DFT results

C18H10Cl2P2 (#14) by rVV10 (remark: doubtful) => harmonic average of the effective mass of holes over crystal directions 5.955 m_e
Sc3Ir2Hg3 (P-62m) by HSE (remark: without LO-TO splitting) => highest Γ-point phonon frequency 276 cm-1
MoVPt2Te8 (#3) by GGA-PBEsol (remark: doubtful) => DOS within ~0.4 eV of E_F 0.476 states/eV per atom, spin polarization P close to the Fermi level 0.08 %, largest atomic spin magnetic moment 1.395 Bohr magnetons
Ga3Al2As5 (I-4m2) by WC => calculated VBM–CBM gap 0.87 eV; vs lab value: Al0.40Ga0.60As (alloy, F-43m): band gap = 1.92 eV (film, 296 K, band-edge photoluminescence peak energy, composition by AES)
BaSrRhH5 (#44) by HSE => mean atomic volume 15.0 Å³/atom
Pb6S2SeTe3 (#12), +0.75% equibiaxial strain in (001) by HSE => calculated minimum direct energy gap 1.075 eV, median optical excitation energy 2.782 eV
Cr7Sn (Pm-3), on the lattice of Cr7Ge by r²SCAN => mean nearest-neighbour distance 2.152 Å, mean bond length between the Sn site and its 12 nearest neighbours 2.583 Å
Fe7Pt (#139) by GGA-PBEsol (remark: without LO-TO splitting) => highest Γ-point phonon frequency 295 cm-1
In2AlN2Sb (P-3m1) by LDA (VWN) => calculated VBM–CBM gap 0.00 eV
Cu3AsS4 (#215) by r²SCAN => mean atomic volume 18.2 Å³/atom; vs lab value: Cu3AsS4 (Pmn21): volume = 18.27 Å³/atom (diffraction)
ordered Mn3Si1.5Ge0.5 (#160), external pressure of 3 GPa by r²SCAN => DOS within ~0.2 eV of E_F 0.575 states/eV per atom, spin polarization P close to the Fermi level 10.29 %, largest atomic spin magnetic moment 1.871 Bohr magnetons
PdF2-type NiF2 (#205), moments aligned in the same direction by HSE => net magnetization 0.67 Bohr magnetons per atom
Fe2Mn (#63) by GGA-PBEsol => mean atomic volume 10.0 Å³/atom
InScO3 (#160) by B3LYP => calculated minimum direct energy gap 4.124 eV
HfTaAl (#194) by mBEEF => DOS within ~0.2 eV of E_F 0.376 states/eV per atom
Pt2NbS6 (#12) by rVV10 => formation energy per atom -0.60 eV per atom
Zn2Cd3S3Te2 (#160) by SCAN0 => calculated minimum direct energy gap 1.538 eV
Sc3Ni (#63) by PBEsol+DMFT => calculated VBM–CBM gap 0.00 eV
Ta2AuNiCu2In2 (P-4m2) by SevenNet-l3i5 (machine-learned potential) (remark: doubtful: it relaxed to a cell whose proportions differ from the given one's by over 8%) => lowest ω_opt(Γ) (< 0 if imaginary) 54.31 cm-1
rock-salt LaS (#225), cell parameters taken from ThS by GGA-PBEsol => DOS within ~0.2 eV of E_F 0.504 states/eV per atom, G_H 48.57 GPa, E_Hill 129.2 GPa, elastic stiffness c11 311.9 GPa, elastic stiffness c12 33.75 GPa, elastic stiffness c44 19.55 GPa
Mn6S4SeTe (#8), +1% uniaxial deformation along [001] by GGA-PBEsol (remark: not the ground state) => net magnetization 2.31 Bohr magnetons per atom
LaY3Ag4O4 (#107) by r²SCAN => cell length a 5.506 Å, cell parameter along the c axis 15.11 Å, calculated density 6.534 g/cm^3, mean nearest-neighbour distance 2.452 Å, shortest Y–neighbor distance in the first coordination shell 2.219 Å, longest Y–X distance (X = first-shell neighbor) 2.221 Å
K2UO4 (#65) by r²SCAN => calculated density 4.225 g/cm^3, mean nearest-neighbour distance 2.239 Å, cell length a 7.935 Å, unit cell dimension b 10.66 Å, cell parameter along the c axis 3.532 Å, mean bond length between the K site and its 6 nearest neighbours 2.755 Å
FeCu2Al4 (#160), R3m-ordered, unlike-pair fraction 50% by r²SCAN => calculated density 5.069 g/cm^3, mean nearest-neighbour distance 2.440 Å